DFT results

PET-OMat-S+D3(BJ) (machine-learned potential) predicts that HfSSe (P3̄m1) has a bulk elastic modulus of 41 GPa. DFT (PBEsol) predicts that YCu2GaO4 (P-3m1) has a bulk elastic modulus of 133 GPa. PET-OMat-S (machine-learned potential) gives Ta₄CN (P312) a bulk elastic modulus of 276 GPa. DFT (PBE) gives Sc₂PN (P4/mmm) a bulk elastic modulus of 124 GPa. PET-MAD-S 1.6 (machine-learned potential) gives Hf₂NbMo₂C₅ (I4/mmm) a bulk elastic modulus of 256 GPa. DFT-LDA gives GeSe₂ (P3̄m1) a bulk elastic modulus of 38 GPa. DFT-LDA gives wurtzite CdS a bulk elastic modulus of 64 GPa. In experiments on it, the bulk modulus is 60.7 GPa. r2SCAN+rVV10 predicts that BaCaTi₂O₆ (P4mm) has a bulk elastic modulus of 133 GPa. PET-MAD-S 1.6 (machine-learned potential) gives CuGaSTe (Amm2) a bulk elastic modulus of 61 GPa. SevenNet-l3i5 (machine-learned potential) predicts that Hg₂GaAlO₄ (P3̄m1) has a bulk elastic modulus of 128 GPa. GFN1-xTB (tight binding) predicts that Sn₅Ge₃Si₂ (Cm) has a bulk elastic modulus of 67 GPa. DFT (PBEsol) predicts that Ba₂ZrGeO₆ (Amm2) (at the lattice parameters of Pb₂ZrGeO₆) has a bulk elastic modulus of 131 GPa. DFT (PBEsol) gives Ta₂I (C2/m) a bulk elastic modulus of 114 GPa. PET-MAD-S 1.6 (machine-learned potential) gives PbGe₃ (P3m1) a bulk elastic modulus of 51 GPa. PET-OMat-S (machine-learned potential) predicts that CoPdNi₂Si₂Ge₂ (Pm) has a bulk elastic modulus of 148 GPa. DFT (PBEsol) gives Bi₂O₂Te (I4/mmm) a bulk elastic modulus of 81 GPa. MACE-MPA-0 (machine-learned potential) predicts that K₆TaNbSe₁₆ (C2) has a bulk elastic modulus of 15 GPa. MEAM (force field) predicts that CoCu (Fd3̄m) has a bulk elastic modulus of 196 GPa. DFT-LDA predicts that BaSrCl4 (P4/mmm) has a bulk elastic modulus of 48 GPa. MEAM (force field) gives MnFe₆Co (P4/mmm) a bulk elastic modulus of 179 GPa. Stillinger-Weber (force field) predicts that Zn₅S₄Se (R3m) has a bulk elastic modulus of 83 GPa. PET-OMat-S (machine-learned potential) gives MgCdO₂ (P4/mmm) a bulk elastic modulus of 134 GPa. r2SCAN meta-GGA predicts that argutite (GeO₂) has a bulk elastic modulus of 252 GPa. When GeO2 (P42/mnm) is measured, the bulk modulus is 265 GPa (rutile, single crystal, isothermal, K' assumed 4, diamond anvil cell XRD). r2SCAN meta-GGA predicts that GaAlPSb (Pmm2) has a bulk elastic modulus of 69 GPa. DFT (PBEsol) gives simple cubic Bi a bulk elastic modulus of 54 GPa. Experiment gives Bi (R-3m) a bulk modulus of 33 GPa (298 K). MACE-MPA-0 (machine-learned potential) predicts that Fe₂CoNi (P4mm) has a bulk elastic modulus of 151 GPa. MACE-MPA-0 (machine-learned potential) gives LaSc₂AlO₆ (R32) a bulk elastic modulus of 136 GPa. EAM (force field) predicts that CoPt (Pm3̄m) (remark: doubtful: the cell is unstable against strain in DFT) has a bulk elastic modulus of 233 GPa. PET-MAD-S 1.6 (machine-learned potential) gives PbSi₄C₅ (I4̄) a bulk elastic modulus of 197 GPa. PET-OMat-S (machine-learned potential) predicts that InVCGe (R3m) has a bulk elastic modulus of 71 GPa. PET-OMat-S (machine-learned potential) gives Ge7C (P3m1) a bulk elastic modulus of 66 GPa. PET-OMat-S (machine-learned potential) gives TaSi4C5 (R3m) a bulk elastic modulus of 201 GPa.